With PBE, we obtain for a two-dimensional structure of WMoO6 [Pm, monoclinic] (2 layers) (remark: doubtful) a VBM depth below vacuum of 7.6 eV. With PBE, we obtain for yttrium tantalate (100) [I-4m2, tetragonal] (6.0 Å film) a VBM depth below vacuum of 5.6 eV. With PBE, we obtain for Sn2SbCl (11-20) [R-3m, rhombohedral] (9.0 Å film) a VBM depth below vacuum of 4.1 eV. With PBEsol, we obtain for GeSiCSn (11-20) [R3m, rhombohedral] (7.5 Å film) a VBM depth below vacuum of 4.5 eV. Calculations on potassium bismuthate (11-20) [R-3c, rhombohedral] (6.0 Å film) with HSE06@PBE yield a VBM depth below vacuum of 7.1 eV. Calculations on a two-dimensional structure of rhombohedral bismuth triiodide [R-3, rhombohedral] (2 layers) with PBE+D3 yield a VBM depth below vacuum of 6.4 eV. In the lab, BiI3 (R-3) shows an ionisation energy of 6 eV (film, ultraviolet photoelectron spectroscopy). With r²SCAN, we obtain for a slab model of the (100) surface of MnCoF4 (about 10 Å thick ({110} on the underlying tetragonal axes), with Cl for the outermost F) a VBM depth below vacuum of 5.7 eV. Calculations on magnesium chromate (110) [I41/amd, tetragonal] (9.4 Å film) with LAK (remark: doubtful) yield a VBM depth below vacuum of 8.0 eV. Calculations on cubic magnesium stannide (111) (11.8 Å film) with PBEsol yield a VBM depth below vacuum of 3.4 eV. Calculations on zircon-type lutetium orthovanadate (110) [I41/amd, tetragonal] (10.0 Å film) with HSE06 yield a VBM depth below vacuum of 8.7 eV. Calculations on the (11-20) surface of CdZnSSe [R3m] (4.1 Å film) with PBE+D3(BJ) yield a VBM depth below vacuum of 5.9 eV. Calculations on ilmenite-type lithium niobate (10-11) (13.0 Å film) with r²SCAN+D3(BJ) yield a VBM depth below vacuum of 7.7 eV. With PBEsol, we obtain for BaSnS2 (010) [P21/c, monoclinic] (12.1 Å film) a VBM depth below vacuum of 3.8 eV. With HSE06@PBE, we obtain for a (10-10) film of Sr2MgH6 (about 9 Å thick (on the ordered crystal's own axes), with Br for the outermost H) a VBM depth below vacuum of 5.2 eV. With PBE, we obtain for c-silicon (111) (18.9 Å film, hydrogen-capped) a VBM depth below vacuum of 4.7 eV. Calculations on wolframite-type zinc tungstate (001) (7.4 Å film) with LDA yield a VBM depth below vacuum of 7.7 eV. With PBE, we obtain for a two-dimensional structure of Si2Ge2H (with Cl for the outermost H) a VBM depth below vacuum of 5.9 eV. Calculations on rutile germanium dioxide (001) (4.3 Å film) with PBEsol yield a VBM depth below vacuum of 6.9 eV. With RPBE, we obtain for HgMg4Te5 (100) [I-4, tetragonal] (5.1 Å film) a VBM depth below vacuum of 5.5 eV. With PBE, we obtain for Pb4SnSe4Te (11-20) [R3m, rhombohedral] (6.5 Å film) a VBM depth below vacuum of 4.4 eV. Calculations on a two-dimensional structure of rhombohedral boron nitride (3 layers) with PBE (remark: doubtful) yield a VBM depth below vacuum of 5.6 eV. Calculations on Zr_Hf^0 in a sheet of Hf2ZrS4Te2 (36-atom cell) with HSE06@PBE yield a VBM depth below vacuum of 6.0 eV. Calculations on the (11-20) surface of Al3P2As [P3m1] (7.8 Å film) with HSE06@PBE yield a VBM depth below vacuum of 6.1 eV. With TPSS, we obtain for a slab model of the (001) surface of scandium nitride (about 9 Å thick, with Al for the outermost Sc) a VBM depth below vacuum of 5.4 eV. With HSE06@PBE, we obtain for the (10-10) surface of zincite (zinc oxide) (5.7 Å film) a VBM depth below vacuum of 7.4 eV. Measurements on the (10-10) surface of ZnO (P63mc) find an ionisation energy of 7.82 eV ((10-10) face). Calculations on the (11-20) surface of In2GaP3 [P3m1] (10.1 Å film) with optB88-vdW yield a VBM depth below vacuum of 5.2 eV. With PBE+D3(BJ), we obtain for a sheet of SnSSe [C2/m] (1 layer) a VBM depth below vacuum of 6.1 eV. Calculations on Na3As-type sodium antimonide (0001) (4.7 Å film) with HSE06 yield a VBM depth below vacuum of 3.1 eV. In the lab, Na3Sb (P63/mmc) shows an ionisation energy of 3.1 eV (film, effective photoemission threshold of photocathode). Calculations on a slab model of the (110) surface of sodium chloride (about 8 Å thick, with Ag for the outermost Na) with LAK yield a VBM depth below vacuum of 6.9 eV. Calculations on the (11-20) surface of ScY2AlO6 [P-6m2] (7.1 Å film) with HSEsol yield a VBM depth below vacuum of 6.2 eV. With PBE+D3(BJ), we obtain for a sheet of SnPtS4 [P2/m] (1 layer) a VBM depth below vacuum of 6.1 eV. With LDA, we obtain for KNaTe (001) [Pnma, orthorhombic] (18.5 Å film) a VBM depth below vacuum of 3.8 eV.